Calculations on rhombohedral antimony telluride in R3̄m (biaxially strained by -2% in the (0001) plane) with r2SCAN+D3(BJ) yield an average volume per atom of 32.1 Å^3/atom. Experimentally, unstrained Sb2Te3 (R-3m) has a volume of 31.97 Å³/atom (302 K, diffraction).